Simulation summary

According to r2SCAN+rVV10, Vac(Te)[0] (site 3 of 7) in GeBi3SbTe7 (space group #156) (cell size N_atoms = 36) has a calculated widest gap near the Fermi level of 0.233 eV and a calculated gap between filled and empty levels of 0.233 eV.
At the r2SCAN level, the (10-10) surface of Ta2NbN3 (space group P-62c) (13.5 Å film) shows a density of states within about 0.2 eV of the Fermi level of 0.313 states/eV per atom.
At the r2SCAN level, a (10-11) slab of zirconium cobalt germanide ZrCo6Ge6 (space group #191) (3.8-Å-thick slab) (remark: doubtful: it includes the strain energy of another functional's geometry) shows a surface energy of 1.6 J/m².
According to PET-OMat-S (machine-learned potential), Sr(Na) in sodium iodide (NaI) (space group #139) (1-in-16 doping, with -1.2% equibiaxial strain parallel to (001)) has a substitution energy of 0.0 eV.
According to r2SCAN, Cu2Al3 (space group C2/m) (remark: doubtful: it includes the strain energy of another functional's geometry) has a formation energy of -0.1 eV per atom.
At the RPBE level, a (001) slab of stishovite (silicon(IV) oxide) (space group #136) (4.0-Å-thick slab) (remark: doubtful: it includes the strain energy of another functional's geometry) shows a surface energy of 2.8 J/m². When SiO2 (amorphous) is measured, the mean surface energy is 0.27 J/m² (surface enthalpy).
According to HSEsol, a (001) slab of lithium metaniobate (LiNbO3) (space group #15) (9.8-Å-thick slab) has a calculated smallest direct gap of 4.148 eV. In the lab, bulk LiNbO3 (R3c) shows a smallest direct gap of 4.12 eV (optical absorption).
At the PBEsol+D3(BJ) level, an isolated sheet of Bi3SbTe6 (space group #8) (1-layer-thick film) shows an electron affinity of 4.1 eV.
At the BLYP level, B2 LuIr (remark: doubtful) shows a density of states within about 0.4 eV of the Fermi level of 0.349 states/eV per atom.
According to PBEsol, a (100) film of RhCo (about 8 Å thick ({0001} on the underlying hexagonal axes)) has a lattice constant a of 2.622 Å, a lattice constant b of 4.462 Å, a mean distance to the nearest neighbour of 2.469 Å and a height between the outermost atoms of 6.302 Å.
According to r2SCAN, a neutral Mg vacancy (site 1 of 3) in MgZnO2 (space group P3m1) (48-atom cell, from the pure elements) has a formation energy of 8.3 eV.
At the PBEsol level, TiV3O8 (space group Immm) shows a density of states within about 0.4 eV of the Fermi level of 0.480 states/eV per atom, a spin polarisation near the Fermi level of 88.16 % and a largest spin moment on one atom of 1.001 μB.